Calculated properties

| compound | space group | system | functional | remark | computed bandgap energy [eV] | measured |
|---|---|---|---|---|---|---|
| Ga2Hf3C4P | R3m | - | GGA-PBE | - | 0.00 | - |
| Mg2SnSiN4 | I-4 | +1.5% biaxial strain in the (100) plane | GGA-PBEsol | - | 2.00 | - |
| MoNbN2 | P4/mmm | constrained to the HfNbN2 lattice | GGA-PBEsol | - | 0.00 | - |
| rock-salt SnSe | - | - | LAK | doubtful: so small a gap may close between the k-points | 0.09 | SnSe (orthorhombic distorted rock salt): band gap = 0.9 eV (300 K, indirect) |
| HfTi2NbN4 | P2/m | sheared by +0.75% between the [100] and [010] axes | GGA-PBE | - | 0.00 | - |
| ordered Sn0.75Si0.25Se2 | P-3m1 | ε_biax = -2.25% in the (0001) plane, all other strains zero | PBE+D3(BJ) | - | 0.16 | - |
| ZrSe2 | P4_2/nmc | - | HSEsol | - | 1.10 | ZrSe2 (phase not stated): band gap = 1.2 eV (single crystal, 298 K, indirect, E perpendicular to c, optical transmission) |
| rhombohedral YOF | R-3m | +1.2% biaxial strain in the (0001) plane | GGA-PBE | - | 5.00 | unstrained YOF (R-3m): band gap = 7.2 eV (powder) |
| MgMnOTe | Pm | - | GGA-PBEsol | - | 0.00 | - |
| ordered PdPt3Ge0.5Si3.5 | Pm | - | GGA-PBEsol | - | 0.00 | - |
| Ni2InSb | P2_1 | at 12 GPa | LDA (VWN) | - | 0.00 | - |
| ordered Ga1.5Al0.5O3 | Cm | ε_[010] = -1%, uniaxial | GGA-PBEsol | - | 2.66 | Ga1.5Al0.5O3 (alloy, monoclinic beta, C2/m): band gap = 5.15 eV (film, XPS energy loss onset) |